When the Hf3Zr3GaBi2(10-10) surface [P-62m, No. 189] (film 6.6 angstroms in thickness) is calculated with HSE06 hybrid DFT, the work function is 3.75 eV.
We ran rev-vdW-DF2 on the (001) surface of Li2O [Pnma] (8.7 Å film) and found that its computed band gap is 2.54 eV. Experiment gives bulk Li2O (Fm-3m) a band gap of 8.0 eV.